Experimentally, Mg2Pb (Fm-3m) has a shear modulus of 28.3 GPa, a Young's modulus of 68.2 GPa, a Poisson's ratio of 0.21, a C11 of 71.7 GPa and a C12 of 22.1 GPa. SCAN predicts that antifluorite dimagnesium plumbide has an isotropic modulus of rigidity of 29.6 GPa, an isotropic Young's modulus of 71.8 GPa, a polycrystalline Poisson's ratio ν of 0.211, a C11 of 76.1 GPa, a C12 of 24.2 GPa and a C13 of 24.2 GPa. Experiment gives TlCl (Pm-3m) a shear modulus of 9.2 GPa, a Young's modulus of 24 GPa, a Poisson's ratio of 0.33, a C11 of 40.1 GPa (single crystal) and a C12 of 15.5 GPa (single crystal). r2SCAN0 gives thallium monochloride (TlCl) [Pm-3m, #221] an isotropic modulus of rigidity of 11.2 GPa, an isotropic Young's modulus of 29.6 GPa, a polycrystalline Poisson's ratio ν of 0.322, a C11 of 47.5 GPa, a C12 of 17.8 GPa and a C13 of 17.8 GPa. r2SCAN0 gives 2H-SnS2 [P-3m1] an isotropic modulus of rigidity of 17.3 GPa, an isotropic Young's modulus of 42.4 GPa, a polycrystalline Poisson's ratio ν of 0.225, a C11 of 134 GPa, a C12 of 34.8 GPa and a C13 of 3.9 GPa. r2SCAN predicts that filled skutterudite Fe4CeP12 [Im-3, #204] has an isotropic modulus of rigidity of 146 GPa, an isotropic Young's modulus of 342 GPa, a polycrystalline Poisson's ratio ν of 0.168, a C11 of 379 GPa, a C12 of 68.0 GPa and a C13 of 68.0 GPa. In the lab, ThO2 (Fm-3m) shows a shear modulus of 97.2 GPa (single crystal, 298 K), a Young's modulus of 261 GPa (polycrystal, 298 K, resonance), a Poisson's ratio of 0.28 (fluorite, 298 K), a C11 of 367 GPa (fluorite, single crystal) and a C12 of 106 GPa (cubic, single crystal, 298 K). rev-vdW-DF2 predicts that ThO2 [Fm-3m] has an isotropic modulus of rigidity of 91.5 GPa, an isotropic Young's modulus of 237 GPa, a polycrystalline Poisson's ratio ν of 0.297, a C11 of 358 GPa, a C12 of 113 GPa and a C13 of 113 GPa. When Si2ON2 (Cmc21) is measured, the shear modulus is 92 GPa (ceramic, hot-pressed), the Young's modulus is 230 GPa (ceramic, extrapolated to zero porosity, MgO additive, ultrasonic phase comparison) and the Poisson's ratio is 0.2 (ceramic, hot-pressed). BLYP predicts that sinoite (disilicon dinitride oxide) has an isotropic modulus of rigidity of 96.7 GPa, an isotropic Young's modulus of 237 GPa, a polycrystalline Poisson's ratio ν of 0.223, a C11 of 319 GPa, a C12 of 92.4 GPa and a C13 of 59.6 GPa. BLYP predicts that orthorhombic beryllium silicon nitride has an isotropic modulus of rigidity of 176 GPa, an isotropic Young's modulus of 414 GPa, a polycrystalline Poisson's ratio ν of 0.174, a C11 of 482 GPa, a C12 of 105 GPa and a C13 of 66.7 GPa. Experimentally, FeAl (Pm-3m) has a Young's modulus of 261 GPa (B2). PBEsol gives CsCl-type iron monoaluminide an isotropic modulus of rigidity of 109 GPa, an isotropic Young's modulus of 275 GPa, a polycrystalline Poisson's ratio ν of 0.260, a C11 of 279 GPa, a C12 of 147 GPa and a C13 of 147 GPa. BEEF-vdW gives scheelite-type PbWO4 [I41/a] an isotropic modulus of rigidity of 23.3 GPa, an isotropic Young's modulus of 62.0 GPa, a polycrystalline Poisson's ratio ν of 0.331, a C11 of 95.6 GPa, a C12 of 54.1 GPa and a C13 of 43.6 GPa. When TiB2 (P6/mmm) is measured, the shear modulus is 263 GPa (isotropic average), the Young's modulus is 565 GPa (polycrystal, 293 K, evaluated trend of published measurements), the Poisson's ratio is 0.11 (ceramic, hot pressed), the C11 is 654.5 GPa (single crystal, 300 K, rectangular parallelepiped resonance), the C12 is 56.5 GPa (single crystal, 300 K, rectangular parallelepiped resonance) and the C13 is 98.4 GPa (single crystal, 300 K, rectangular parallelepiped resonance). r2SCAN+D4 gives AlB2-type titanium diboride an isotropic modulus of rigidity of 275 GPa, an isotropic Young's modulus of 613 GPa, a polycrystalline Poisson's ratio ν of 0.116, a C11 of 692 GPa, a C12 of 67.0 GPa and a C13 of 106 GPa. PBE gives cadmium monoantimonide (CdSb) [Pbca, #61] an isotropic modulus of rigidity of 17.7 GPa, an isotropic Young's modulus of 46.1 GPa, a polycrystalline Poisson's ratio ν of 0.304, a C11 of 57.2 GPa, a C12 of 30.2 GPa and a C13 of 25.1 GPa. In experiments on Sr(NO3)2 (Pa-3), the shear modulus is 13.8 GPa (298 K, Hill average of single-crystal elastic constants), the Young's modulus is 30.9 GPa (293 K, Hill average of single-crystal elastic constants), the Poisson's ratio is 0.347 (293 K, Hill average of single-crystal elastic constants), the C11 is 42.55 GPa (cubic, single crystal, 293 K) and the C12 is 29.21 GPa (cubic, single crystal, 293 K). LDA gives strontium dinitrate (Sr(NO3)2) [Pa-3, #205] an isotropic modulus of rigidity of 17.1 GPa, an isotropic Young's modulus of 45.6 GPa, a polycrystalline Poisson's ratio ν of 0.335, a C11 of 59.5 GPa, a C12 of 39.2 GPa and a C13 of 39.2 GPa. When NaI (Fm-3m) is measured, the shear modulus is 8.56 GPa (rock salt, single crystal, 298 K, Hill average of single-crystal constants, ultrasonic pulse), the Young's modulus is 22 GPa, the Poisson's ratio is 0.25 (298.15 K), the C11 is 30.1 GPa (at 300 K, on a single crystal) and the C12 is 8.8 GPa (NaCl structure, single crystal, 298 K, adiabatic, ultrasonic). LAK predicts that sodium iodide (NaI) [Fm-3m, #225] has an isotropic modulus of rigidity of 11.1 GPa, an isotropic Young's modulus of 27.9 GPa, a polycrystalline Poisson's ratio ν of 0.260, a C11 of 37.3 GPa, a C12 of 10.4 GPa and a C13 of 10.4 GPa. As measured, SiC (F-43m) has a shear modulus of 192 GPa (zinc blende (3C, beta), quoted earlier experiment), a Young's modulus of 390 GPa (β, zincblende, approximate), a Poisson's ratio of 0.19 (β), a C11 of 390 GPa (cubic) and a C12 of 142 GPa (cubic). optB88-vdW predicts that 3C-carborundum has an isotropic modulus of rigidity of 190 GPa, an isotropic Young's modulus of 438 GPa, a polycrystalline Poisson's ratio ν of 0.154, a C11 of 386 GPa, a C12 of 123 GPa and a C13 of 123 GPa. In the lab, MgAg (Pm-3m) shows a C11 of 85 GPa and a C12 of 59.3 GPa (beta', single crystal, 77 K). r2SCAN gives B2 MgAg [Pm-3m] an isotropic modulus of rigidity of 32.2 GPa, an isotropic Young's modulus of 83.9 GPa, a polycrystalline Poisson's ratio ν of 0.303, a C11 of 90.0 GPa, a C12 of 61.2 GPa and a C13 of 61.2 GPa. As measured, ZrN (Fm-3m) has a shear modulus of 160 GPa, a Young's modulus of 500 GPa (cubic), a Poisson's ratio of 0.26, a C11 of 471 GPa (rock salt) and a C12 of 88 GPa (rock salt). r2SCAN+D3 gives rocksalt zirconium(III) nitride an isotropic modulus of rigidity of 161 GPa, an isotropic Young's modulus of 403 GPa, a polycrystalline Poisson's ratio ν of 0.252, a C11 of 577 GPa, a C12 of 118 GPa and a C13 of 118 GPa.